Calculations on Sn2CaS3 (1 1 0) in I4/mmm (8.6 Å thick layer) with HSE06 yield a theoretical smallest direct gap of 1.187 eV.
Calculations on AgCl in R3m with r2SCAN yield a theoretical smallest direct gap of 1.638 eV. Measurements on AgCl (Fm-3m) find a smallest direct gap of 5.1 eV (roughly, at an unstated temperature, from the absorption edge).
Calculations on an atomically thin sheet of GaSBr in Pmn21 (2-layer slab) with HSE06+D3 yield a theoretical smallest direct gap of 3.507 eV.
With HSE06, we obtain for SnPbCa2O6 (0 1 0) in P21/c (11.6 Å thick layer) a theoretical smallest direct gap of 2.385 eV.
With r2SCAN, we obtain for Hf2N2Se (1 0 0) in Immm (7.1 Å thick layer) a theoretical smallest direct gap of 1.799 eV.
With HSE06, we obtain for ZnHg2CdS4 in P3m1 a theoretical smallest direct gap of 1.126 eV.
With LDA, we obtain for CoCaLiH6 (1 1 0) in F-43m (4.7 Å thick layer) a theoretical smallest direct gap of 2.238 eV.
Calculations on the (100) surface of K2S3 in Cmc21 (7.2 Å film) with HSE06 yield a theoretical smallest direct gap of 2.819 eV.
With HSE06, we obtain for InCdRbCl6 in P312 a theoretical smallest direct gap of 5.020 eV.
Calculations on Zn2BeSeTe2 (11-20) in P3m1 (10.2 Å thick layer) with PBEsol yield a theoretical smallest direct gap of 1.849 eV.
Calculations on the (100) surface of Na2InGaSe4 in I-4 (13.4 Å film) with HSE06 yield a theoretical smallest direct gap of 2.285 eV.
Calculations on CdCu2GeSeTe3 (0 1 0) in Cm (8.5 Å thick layer) with N12 yield a theoretical smallest direct gap of 0.824 eV.
With r²SCAN+D3(BJ), we obtain for MgSr2S3 in P-3m1 a theoretical smallest direct gap of 3.626 eV.
With PBEsol, we obtain for the (10-10) surface of CsIBr2 in R-3m (7.4 Å film) a theoretical smallest direct gap of 1.856 eV.
With LDA, we obtain for an atomically thin sheet of Bi2SSe2 in R3m (3-layer slab) a theoretical smallest direct gap of 0.220 eV.
With LDA, we obtain for MgSO4 (1 0 0) in I-4 (5.2 Å thick layer) a theoretical smallest direct gap of 5.411 eV.
Calculations on PbGeI4 in C2/m with HSE06 yield a theoretical smallest direct gap of 2.739 eV.
Calculations on the (010) surface of Ag2HgGeSSe3 in Cm (8.3 Å film) with HSE06 yield a theoretical smallest direct gap of 2.215 eV.
With r²SCAN+rVV10, we obtain for NiBaO2 (1 0 0) in Cmcm (14.1 Å thick layer) (remark: doubtful: the gap is so narrow that the bands may be crossed or inverted) a theoretical smallest direct gap of 0.143 eV.
With HSE06, we obtain for YCaO4 (0 1 0) in Cm (7.5 Å thick layer) a theoretical smallest direct gap of 0.386 eV.
With r²SCAN+rVV10, we obtain for Si7C (1 0 0) in I-42m (12.9 Å thick layer) (remark: doubtful: the gap is so narrow that the bands may be crossed or inverted) a theoretical smallest direct gap of 0.101 eV.
Calculations on ScSeS in P-1 with r2SCAN yield a theoretical smallest direct gap of 1.424 eV.
With HISS+SOC, we obtain for CuCsSe (1 0 0) in Cmcm (8.2 Å thick layer) a theoretical smallest direct gap of 1.548 eV.
With PBEsol, we obtain for TiCsSeS2 in P-1 a theoretical smallest direct gap of 0.911 eV.
With HISS, we obtain for SnCd3K2P4 in Cm a theoretical smallest direct gap of 0.377 eV and a hole mass (harmonic mean over directions) of 0.239 m_e.
With HSE06, we obtain for Zn2MgS3 in Imm2 a theoretical smallest direct gap of 3.653 eV.
With HSE06, we obtain for layered RhLiO2 a theoretical smallest direct gap of 3.410 eV.
With vdW-DF-cx, we obtain for Al2In3As4Sb (0 1 0) in Imm2 (8.5 Å thick layer) a theoretical smallest direct gap of 0.748 eV.
With HISS+SOC, we obtain for a (001)-oriented film of Sr2NF (~13 Å thick, outermost F replaced by Br) a theoretical smallest direct gap of 2.507 eV.
With PBEsol, we obtain for AuAsO4 (1 0 0) in I-4 (9.0 Å thick layer) a theoretical smallest direct gap of 1.729 eV.
With PBEsol+D3(BJ), we obtain for a sheet of SnS2 in R-3m (3 layers) a theoretical smallest direct gap of 1.731 eV. Experiment gives bulk SnS2 (P-3m1) a smallest direct gap of 2.88 eV (optical measurement).
Calculations on AgRbS3 (0 0 1) in C2/c (10.5 Å thick layer) with HISS yield a theoretical smallest direct gap of 3.039 eV.